With r2SCAN+rVV10, we obtain for the indium(101)/strontium titanate (100) interface (remark: this method failed a lab check: work of separation) a work of separation (WoS) of 0.682 J/m². With r2SCAN+rVV10 with HSE06 band edges, we obtain for the palladium(001)/baddeleyite-structured hafnium oxide (001) interface an n-type SBH of 2.27 eV. Calculations on the rhenium(0001)/diniobium carbide (01$\bar{1}$1) interface with r2SCAN+rVV10 yield an interfacial cleavage energy of 4.61 J/m², a min(W$_{sep}$, 2γ_metal) of 4.61 J/m², a contact angle θ of 64.0 ° and an interfacial spacing d of 2.02 Å. With r2SCAN+rVV10, we obtain for the bcc tungsten(100)/sodium bromide (100) interface a shortest film–substrate distance of 2.87 Å and an interfacial dipole shift of 2.36 eV. Calculations on Fm-3m SrF2(110) on Fm-3m KCl(100) with r2SCAN+rVV10 with HSE06 band edges yield a valence band step from KCl to SrF$_2$ of -2.10 eV and a conduction band step from KCl to SrF$_2$ of 0.373 eV. With r2SCAN+rVV10 with HSE06 band edges, we obtain for a strontium oxide (100)/gallium arsenide (100) heterostructure a valence band step from GaAs to SrO of -2.59 eV and a conduction band step from GaAs to SrO of 0.874 eV. Calculations on the PdCoO$_2$(01$\bar{1}$2)/monoclinic hafnium oxide (11$\bar{1}$) interface with r2SCAN+rVV10 (remark: this method failed a lab check: work of separation) yield a work of separation (WoS) of 1.75 J/m². With r2SCAN+rVV10, we obtain for the cubic copper(I) iodide (110)/cubic cadmium sulfide (110) interface a work of separation (WoS) of 0.853 J/m², a shortest film–substrate distance of 2.21 Å and an interfacial dipole shift of -0.102 eV. Calculations on Fm-3m PbF2(111) on Pnma CuSbS2(001) with r2SCAN+rVV10 yield a work of separation (WoS) of 0.500 J/m², a shortest film–substrate distance of 2.01 Å and an interfacial dipole shift of -0.256 eV. With r2SCAN with HSE06 band edges, we obtain for zinc sulfide (110) covered by Yb$_3$Si$_5$ (remark: this method failed a lab check: a barrier's change between two contacts on one III–V crystal; this method failed a lab check: a barrier's change between two nitrides or other such compounds on Si or Ge) an n-type SBH of 0.962 eV and a p-type SBH of 2.40 eV. Calculations on the cubic cadmium sulfide (110)/rhombohedral barium titanate (11$\bar{2}$0) interface with r2SCAN+rVV10 yield a work of separation (WoS) of 1.15 J/m², a shortest film–substrate distance of 2.54 Å and an interfacial dipole shift of 1.00 eV. With a learned potential, on a structure that it relaxed and DFT didn't, we obtain for LaCuO3 [R-3c] (partner: Au(111)) a W$_{ad}$ on Au(111) (MLIP energies and geometry, not DFT-relaxed) of 1.37 J/m², a wetting ratio with the gold (111) surface predicted by a machine-learning force field on a geometry optimised by that force field and not by DFT of 0.49 and a specific interfacial energy with the (111) face of gold from an ML force field (geometry optimised by the force field rather than DFT) of 1.28 J/m². Calculations on a triclinic HZO(110) [baddeleyite (110)]/lithium niobate (11$\bar{2}$0) heterostructure with r2SCAN+rVV10 with HSE06 band edges yield a valence band step from LiNbO$_3$ to HfZrO$_4$ of 0.597 eV and a conduction band step from LiNbO$_3$ to HfZrO$_4$ of 0.929 eV. Calculations on the sodium bromide (110)/dysprosium oxytelluride (103) interface with r2SCAN+rVV10 yield a work of separation (WoS) of 0.454 J/m², a shortest film–substrate distance of 2.40 Å and an interfacial dipole shift of -0.676 eV. Calculations on the hexagonal cadmium sulfide (10$\bar{1}$0)/lanthanum oxybromide (001) interface with r2SCAN+rVV10 yield a work of separation (WoS) of 0.278 J/m², a shortest film–substrate distance of 3.44 Å and an interfacial dipole shift of 0.0336 eV. With r2SCAN meta-GGA, we obtain for delta′-NbN [P63/mmc] an atomic volume of 10.7 Å³/atom. In experiments on NbN (P63/mmc), the volume is 10.55 Å³/atom (diffraction).